DFT results

r2SCAN meta-GGA gives perovskite KMgH3 an average volume per atom of 12.7 Å3/atom. Experiment gives it a volume of 13.04 Å³/atom (diffraction).
r2SCAN+rVV10 predicts that GaAsBr (P6_3/mmc) has an average volume per atom of 27.2 Å3/atom.
DFT (PBEsol) predicts that Li2NiN (P6/mmm) has an average volume per atom of 10.6 Å3/atom.
r2SCAN meta-GGA predicts that orthorhombic HCN has an average volume per atom of 13.8 Å3/atom.
vdW-DF-cx predicts that GaSi6SCl (P3m1) has an average volume per atom of 21.9 Å3/atom.
r2SCAN meta-GGA gives LuAlF6 (R-3) an average volume per atom of 14.1 Å3/atom.
r2SCAN meta-GGA predicts that Sc2OsAg (Fm-3m) has an average volume per atom of 17.8 Å3/atom.
r2SCAN meta-GGA gives KZn(CO3)F (P-6c2) an average volume per atom of 12.9 Å3/atom. In experiments on it, the volume is 13.02 Å³/atom (293 K, diffraction).
DFT (PBEsol) predicts that Sr2CaHg2 (I4/mmm) has an average volume per atom of 32.3 Å3/atom.
HSE06 hybrid DFT predicts that CdIn2Se4 (I-42m) has an average volume per atom of 29.4 Å3/atom.
r2SCAN+U gives WO3 (Ima2) an average volume per atom of 13.6 Å3/atom. Measurements on WO3 (P21/c) find a volume of 13.24 Å³/atom (diffraction).
HSE06 hybrid DFT gives Rb2Cu2SnTe4 (Fmm2) an average volume per atom of 32.3 Å3/atom.
r2SCAN+rVV10 gives K2CoIO6 (I4/mmm) an average volume per atom of 12.1 Å3/atom.
r2SCAN+D4 gives BiCuSeCl2 (Cmcm) an average volume per atom of 22.9 Å3/atom.
r2SCAN+rVV10 gives BaN2 (C2/c) an average volume per atom of 18.2 Å3/atom. In the lab, BaN2 (C2/c) shows a volume of 18.37 Å³/atom (295 K, diffraction).
r2SCAN meta-GGA gives Ag2HgI4 (P2_1) an average volume per atom of 38.5 Å3/atom. Experiment gives Ag2HgI4 (I-4) a volume of 36.01 Å³/atom (diffraction).
r2SCAN meta-GGA predicts that Cr2TiSe4 (C2/m) has an average volume per atom of 20.3 Å3/atom.
HSE06 hybrid DFT predicts that La4O5Te (P-3m1) has an average volume per atom of 19.2 Å3/atom.
DFT (PBEsol) gives Ba2Pt4Sb2S (P-3m1) an average volume per atom of 23.7 Å3/atom.
r2SCAN meta-GGA predicts that Ba3Pd (P-3m1) has an average volume per atom of 51.6 Å3/atom.
r2SCAN+rVV10 gives Tl2O (P-3m1) an average volume per atom of 22.8 Å3/atom. In experiments on Tl2O (R-3m), the volume is 22.51 Å³/atom (diffraction).
HSE06 hybrid DFT predicts that AlBN2 (R-3m) has an average volume per atom of 9.3 Å3/atom.
r2SCAN meta-GGA predicts that Li2PdSn (F-43m) has an average volume per atom of 15.9 Å3/atom.
r2SCAN+rVV10 gives Mg2Zn2Ta2O9 (P-3c1) an average volume per atom of 10.7 Å3/atom.
r2SCAN meta-GGA gives BaHgS2 (Pmc2_1) an average volume per atom of 28.4 Å3/atom. In experiments on it, the volume is 27.86 Å³/atom (296 K, diffraction).
r2SCAN+rVV10 gives CsCuF4 (I4/mcm) an average volume per atom of 18.6 Å3/atom.
r2SCAN+rVV10 gives NaSb3O4Cl2 (Amm2) an average volume per atom of 16.7 Å3/atom.
DFT (PBEsol) gives MgTiO(PO4)F (P2_12_12_1) an average volume per atom of 10.7 Å3/atom.
r2SCAN meta-GGA gives TbZrS2 (R-3m) an average volume per atom of 19.4 Å3/atom.
r2SCAN meta-GGA gives Cs2SiSb2 (Ibam) an average volume per atom of 43.6 Å3/atom.
r2SCAN meta-GGA gives LiTiNb2In2 (P4mm) an average volume per atom of 18.7 Å3/atom.
r2SCAN meta-GGA gives LaPtH3 (I4/mcm) an average volume per atom of 11.6 Å3/atom.